Computed values

cuprous nitride (space group P6_322) by DFT-r2SCAN (remark: doubtful: it includes the strain energy of another functional's geometry) → heat of formation 0.38 eV per atom; vs measured: Cu3N (Pm-3m): formation enthalpy = 75 kJ/mol (298 K)
B2 RuSc by DFT-PBEsol → heat of formation -0.49 eV per atom; vs measured: formation enthalpy = -89 kJ/mol (powder, direct synthesis calorimetry)
BaSrHf2O6 (space group Fm-3m) by DFT-r2SCAN → heat of formation -3.63 eV per atom
Zr3ScN (space group Cmcm) by PET-OMat-S (machine-learned potential) → heat of formation -0.73 eV per atom
TiSi5N8 (space group I-4) by PET-MAD-S 1.6 (machine-learned potential) → heat of formation -1.22 eV per atom
zirconium orthosilicate (space group P2) by DFT (LDA) (remark: doubtful: it includes the strain energy of another functional's geometry) → heat of formation -3.22 eV per atom; vs measured: ZrSiO4 (zircon, I41/amd): formation enthalpy = -2034.2 kJ/mol (298 K)
Ba3Fe2O5Se (space group P4/mmm) by r²SCAN+rVV10 (remark: doubtful: it includes the strain energy of another functional's geometry) → heat of formation -2.30 eV per atom
Ge3Si5 (space group R3m) by DFT (LDA) (remark: doubtful: it includes the strain energy of another functional's geometry) → heat of formation 0.02 eV per atom
MgSnSi2O7 (space group C2) by LAK (remark: doubtful: it includes the strain energy of another functional's geometry) → heat of formation -2.79 eV per atom
In2Au2O3Te3 (space group C2) by DFT-PBEsol → heat of formation -0.49 eV per atom
AuAlO2 (space group R-3m) by r²SCAN+rVV10 → heat of formation -2.18 eV per atom
gallium(III) nitride by PET-MAD-S 1.6+D3(BJ) (machine-learned potential) → heat of formation -0.73 eV per atom; vs measured: formation enthalpy = -160 kJ/mol
SnHfGe2 (space group R3m) by DFT-PBE → heat of formation 0.27 eV per atom
Be4Te3Se (space group P-43m) by DFT-r2SCAN → heat of formation -0.56 eV per atom
HfZrN2 (space group P-6m2) by r²SCAN+SOC → heat of formation -1.88 eV per atom
HfZr3Ti2N6 (space group Amm2) by TPSS (remark: doubtful: it includes the strain energy of another functional's geometry) → heat of formation -1.80 eV per atom
HfGeS3Se (space group P3m1) by DFT (LDA) (remark: doubtful: it includes the strain energy of another functional's geometry) → heat of formation -1.03 eV per atom
SnAlGe2 (space group Pmm2) by DFT-PBE (remark: doubtful: it includes the strain energy of another functional's geometry) → heat of formation 0.23 eV per atom
InGa2Sb3 (space group Imm2) by PET-MAD-S 1.6 (machine-learned potential) → heat of formation -0.23 eV per atom
CdTiO2Cl2 (space group Pmm2) by vdW-DF-cx → heat of formation -2.06 eV per atom
ZrSiC2 (space group P6_3mc) by r²SCAN+rVV10 → heat of formation -0.10 eV per atom
K2FeO3 (space group Cmcm) by DFT-PBEsol → heat of formation -1.49 eV per atom
niobium(IV) oxide (space group Pa-3) by DFT (LDA) → heat of formation -2.71 eV per atom; vs measured: NbO2 (I41/a): formation enthalpy = -796.2 kJ/mol (298 K)
TaW2MoTe8 (space group Pmm2) by r²SCAN+rVV10 → heat of formation -0.21 eV per atom